With PET-OMat-S (machine-learned potential), we obtain for the (100) surface of tetragonal WSi2 [I4/mmm] (9.7 Å film) a surface energy σ of 2.6 J/m².
Calculations on the ordered K2Se0.5Te0.5 (11-20) surface [R-3m, rhombohedral] (5.6-Å-thick slab) with HSE06@PBE yield a theoretical band gap of 2.5 eV.
Calculations on PtTiSe2Te2 [Cm, monoclinic] with DFT-LDA yield a V/N of 23 Å3/atom.
Calculations on a (101) film of Co2B (about 8 Å thick) with optB88-vdW yield a WF of 4.7 eV.
Calculations on InSc2GaO6 [R3, rhombohedral] with HSE06 hybrid DFT (remark: doubtful: it includes the strain energy of another functional's geometry) yield a ΔH_mix relative to GaIn3O6 (R3) and GaSc3O6 (R3) of 9.069 meV atom⁻¹.
Calculations on fcc gallium with DFT (PBEsol) yield a DOS near EF (about ±0.4 eV) of 0.389 states/eV per atom.
With r2SCAN meta-GGA, we obtain for the zinc blende Si0.5Ge0.5 (110) surface [F-43m, cubic] (9.8 Å slab, dangling bonds saturated with H) an EA of 3.4 eV.
With DFT (PBEsol), we obtain for BeZn3S3Se [R3m] a C13 of 46.77 GPa, a C33 of 155.7 GPa and a C44 of 31.39 GPa.
Calculations on a rubidium-on-cesium substitution in elpasolite CLYC [Fm-3m, cubic] (1 out of 8) with DFT (PBEsol) yield a ΔE_sub of 0.2 eV.
Calculations on InSc3O6 [Pc, monoclinic] with DFT (PBE) yield an enthalpy of formation of -3.0 eV atom⁻¹.
With SevenNet-0 (machine-learned potential), we obtain for CsCl-type RhMn a V/N of 14 Å3/atom. When it is measured, the volume is 14.20 Å³/atom (diffraction).
With DFT (PBE), we obtain for a neutral Ge-on-Ti antisite in HfTi2GeO8 [P2/m] (24-atom cell) a mean outward relaxation of the nearest neighbours around the defect of -0.040 Å and a displacement d_max of the most displaced host atom of 0.071 Å.